First-principles data

Q: What does r2SCAN+U give for MgV2O4 (space group I41/a)?
A: The mean atomic volume is 10.7 A^3/atom.
When MgV2O4 (Fd-3m) is measured, the volume is 10.66 Å³/atom (diffraction).